First-principles data

Within r2SCANh, Bi2GeTe4 (R-3m) is found to have a V/N of 33.1 Å3/atom. In experiments on it, the volume is 29.61 Å³/atom (diffraction).
Within DFT (r2SCAN), cubic Laves phase ZrNi2 is found to have a V/N of 13.8 Å3/atom. Experimentally, it has a volume of 13.78 Å³/atom (diffraction).
MgRuSn2 (Cmcm) was studied in DFT (r2SCAN), where its V/N equals 19.8 Å3/atom.
Within DFT (r2SCAN), BaNi4TlAs4 (Cmmm) is found to have a V/N of 19.9 Å3/atom.